## 4H-ZnS (space group P6₃mc), [112̄0] axis strained uniaxially by -1%
r2SCAN results
mean transverse normal strain: 0.288 %

## Mg₂ZnN₂ (space group C2/m)
optB88-vdW results
remark: doubtful
reciprocal of the direction-averaged inverse hole effective mass: 0.342 m₀

## InI (space group Cmcm)
r2SCAN results
mean atomic volume: 37.8 A^3/atom
experimental value: volume = 37.35 Å³/atom (diffraction)

## ZrSiGe₂O₈ (space group Immm), at 5 GPa
r2SCAN results
remark: without LO-TO splitting
highest-frequency Γ mode without LO–TO splitting: 918 cm-1

## beta-GaS (space group P6₃/mmc), [0001] axis strained uniaxially by +0.75%
rev-vdW-DF2 results
mean atomic volume: 21.8 A^3/atom
experimental value: unstrained GaS (P63/mmc): volume = 21.57 Å³/atom (diffraction)

## Ru₂AuAl₃ (space group P4/mmm), keeping the Ru₂CuAl₃ lattice
PBEsol results
average DOS within approximately ±0.2 eV of the Fermi level: 0.232 states/eV per atom
Drude plasma energy ħω_p averaged over directions: 5.472 eV
in-plane Drude plasma frequency: 5.934 eV
free-carrier plasma energy in the c direction: 4.403 eV
product of resistivity and electron mean free path, averaged over directions: 13.93 10⁻¹⁶ Ω m²
basal-plane ρλ: 11.70 10⁻¹⁶ Ω m²

## Tl2SiSe3 (space group P-1), -1.6% biaxial strain in the (001) plane
PBEsol results
min. optical phonon freq. at Γ (imag. as negative): 24.90 cm-1

## ordered HfTe₀.₅Se₂.₅ (space group Pm)
r²SCAN+D3(BJ) results
average nearest-neighbor distance for selenium atoms: 2.543 angstrom
average nearest-neighbor distance for tellurium atoms: 2.584 angstrom

## Fe₄CoNiB₄ (space group C2/m)
r2SCAN results
Ni–neighbour distance averaged over the 2 closest atoms: 2.101 angstrom
Co–neighbour distance averaged over the 2 closest atoms: 2.138 angstrom

## NaSrZnBi (space group F4̄3m)
LDA results
remark: without LO-TO splitting
highest-frequency Γ mode without LO–TO splitting: 144 cm-1

## BaCu₂P₄ (space group Fddd), keeping the BaAu₂P₄ lattice
HSEsol results
calculated E_g (direct): 0.825 eV

## Ta₃Nb₃As₃Sb₂P (space group C2), (001) biaxial strain, ε = -1.5%
BEEF-vdW results
mean atomic volume: 18.2 A^3/atom